Calculated properties

Formula  Symmetry  Method  Volume per atom [Å^3/atom]  measured
NaSnP  R3m  r2SCAN+rVV10  25.3  -
SrPbI4  Pmc21  r2SCAN+rVV10  38.0  -
Hg2Ge2O5  C2  DFT-HSE06  19.6  -
Pt2CdZn  P4/mmm  DFT-r2SCAN  15.7  volume = 15.22 Å³/atom (diffraction)
KSn2S4  R-3m  r2SCAN+rVV10  26.9  -
HgCdO2  C2/m  r2SCAN+D4  15.4  volume = 15.04 Å³/atom (diffraction)
Ag2BiSbS4  Imma  r2SCAN+D4  21.5  -
Ti3WRu4  Im-3m  DFT-r2SCAN  14.5  -
PdAuPb2  P-3m1  DFT-r2SCAN  23.8  -
Sc3CuN  Pm-3m  r2SCAN+rVV10  16.5  -
CaY3Pd4  Im-3m  DFT-r2SCAN  21.4  -
SrPb5Sn2  I4/mmm  DFT-PBEsol  29.4  -
Mg2CdIn  I4/mmm  DFT-r2SCAN  21.9  -
antiperovskite Mn3PdN  Pm-3m  DFT-r2SCAN  12.6  volume = 12.60 Å³/atom (diffraction)
Tc2PH  P63/mmc  DFT-r2SCAN  10.8  -
Rb5BrF4  R-3m  DFT-r2SCAN  25.4  -
tin sesquioxide (Sn2O3)  P21/c  DFT-r2SCAN  15.3  -
BaSrH2I2  P4mm  DFT-r2SCAN  27.8  -
CsRh3PbS2  R-3m  DFT-r2SCAN  26.6  -
PbMgGeO4  Pnma  r2SCAN+rVV10  14.2  -
HfGeTe4  Cmc21  r2SCAN+rVV10  29.7  volume = 29.03 Å³/atom (290 K, diffraction)
BaAuSeF  Cmme  r2SCAN+rVV10  23.1  -
NiSn2  I4/mcm  DFT-r2SCAN  18.8  -
Li2TlAlS4  I-4  DFT-HSE06  21.6  -